DFT results

| Compound | Space group | Case | experiment | Functional | Remark | Result |
|---|---|---|---|---|---|---|
| ordered Hf2Zr0.5Ti0.5Sn | I4/mmm | - | - | GGA-PBEsol | - | incompressibility 118 GPa |
| TaTi2N3 | P31m | - | - | r2SCAN+SOC | - | formation energy from the elements -1.27 eV per atom |
| ordered Cd0.5Mg0.5S0.5Se0.5 | P3m1 | - | - | r2SCAN+D3(BJ) | - | lowest zone-center optical phonon frequency (negative if imaginary) 26.31 1/cm; mean high-frequency relative permittivity 4.782; isotropically averaged refractive index n(λ → ∞) 2.187; birefringence (n_e − n_o) 0.017 |
| BiInSe2 | R3m | - | - | HSE | - | computed minimum direct energy gap 0.801 eV |
| InPS | P2_1/m | - | - | GGA-PBEsol | - | modulus of rigidity (Hill average) 33.49 GPa; Hill-averaged Young's modulus 86.13 GPa; Poisson's ratio (Voigt–Reuss–Hill average) 0.286; speed of sound (longitudinal, polycrystalline) 4.761 km s⁻¹; v_t (polycrystal) 2.606 km s⁻¹; Debye temperature from elastic constants 318.9 K |
| ordered HfAuIn0.25Ga0.75 | P-43m | at 2 GPa | - | DD-r2SCANH | - | computed electronic band gap 0.84 eV |
| In3BAs4 | Pmm2 | - | - | GFN1-xTB (tight binding) | - | lowest zone-center optical phonon frequency (negative if imaginary) -62.19 1/cm |
| Pb4SSeTe2 | Pm | - | - | r2SCAN+rVV10 | - | mean first-shell distance ⟨R⟩ for the Pb site 3.002 Å |
| CsRbTeF4Br2 | I-4m2 | - | - | HSE12 | - | volume 30.2 Å³ per atom |
| Al2Te5 | Cmc2_1 | -1% biaxial strain in the (001) plane | - | rVV10 | - | volume 33.2 Å³ per atom |
| As2GaN3 | P3m1 | - | - | HSE | doubtful: it relaxed to a cell whose proportions differ from the given one's by over 8% | formation energy from the elements 0.46 eV per atom |
| L21 MnCo2Sb | - | - | - | HSE | - | lowest zone-center optical phonon frequency (negative if imaginary) 195.6 1/cm |
| ordered PbGe0.5Sn0.5 | Pmm2 | at 4.5 GPa | - | r²SCAN | without LO-TO splitting | highest-frequency Γ mode without LO–TO splitting 223 1/cm |
| LiAuAl2S4 | I-4 | - | - | GGA-PBEsol | - | formation energy from the elements -0.96 eV per atom |
| 10H-SiC | P3m1 | - | SiC (3C (zinc blende), F-43m): highest zone-centre phonon = 797.5 cm⁻¹ (292 K, FTIR reflectance) | r²SCAN | without LO-TO splitting | highest-frequency Γ mode without LO–TO splitting 965 1/cm |
| CdHgZn2S4 | R3m | -4.5% uniaxial strain along [11-20] | - | HSE | - | computed electronic band gap 1.50 eV |
| Si-III | - | - | Si (diamond, Fd-3m): highest zone-centre phonon = 520.2 cm⁻¹ (single crystal, 298 K, Raman scattering) | GGA-PBEsol | without LO-TO splitting | highest-frequency Γ mode without LO–TO splitting 456 1/cm |
| InTeS | Cmcm | at 3 GPa | - | PET-OMAD-S (machine-learned potential) | - | volume 24.2 Å³ per atom |
| LiAuF4 | I4/mcm | - | - | optB88-vdW | doubtful: it includes the strain energy of another functional's geometry | formation energy from the elements -1.82 eV per atom |
| TaAu | Cmcm | on the lattice of TaPt | - | HSE | without LO-TO splitting | highest-frequency Γ mode without LO–TO splitting 205 1/cm |
| Y2Tl2SSe3 | P3m1 | - | - | HSE | - | computed minimum direct energy gap 2.978 eV |
| Ca2Mg2AsSe2Cl | Imm2 | - | - | vdW-DF3-opt1 | - | formation energy from the elements -1.57 eV per atom |
| PdAl2Se4 | I-42m | - | - | HSE | - | computed electronic band gap 0.00 eV |
| AgRhS2 | R-3m | - | - | GGA-PBEsol | - | volume 18.8 Å³ per atom |
| SnPb3O6 | R3 | - | - | SevenNet-0 (machine-learned potential) | - | volume 18.9 Å³ per atom |
| TiPtRu2 | P4/mmm | - | - | HSE | - | elastic modulus C13 224.4 GPa; elastic modulus C33 398.5 GPa; elastic modulus C44 210.6 GPa; Poisson's ratio (Voigt–Reuss–Hill average) 0.273; speed of sound (longitudinal, polycrystalline) 6.071 km s⁻¹; v_t (polycrystal) 3.393 km s⁻¹ |
| CdO | Fm-3m | -0.75% biaxial strain in the (110) plane | - | mBEEF | - | E(ε) − E(0) 1.067 meV atom⁻¹; average in-plane stress (σ_xx + σ_yy)/2 (tensile > 0) -1.586 GPa |
| Co2InGe2 | P-3m1 | - | - | HSEsol | without LO-TO splitting | highest-frequency Γ mode without LO–TO splitting 340 1/cm |
| NaLaBi2O6 | R3 | - | - | BLYP | - | harmonic mean of the directional hole effective masses 1.475 m_0 |
| La2MnO2 | I4/mmm | - | - | GGA-PBEsol | not the ground state | v_t (polycrystal) 1.905 km s⁻¹; Debye temperature from elastic constants 227.5 K |
| RbLi2BiBr3Cl3 | P1 | - | - | r2SCAN+D4 | - | CBM effective mass 1.07 m_0 |
| MgPbSn4Se6 | P2/m | +1.2% shear strain between [001] and [010] | - | HSE | - | computed electronic band gap 0.00 eV |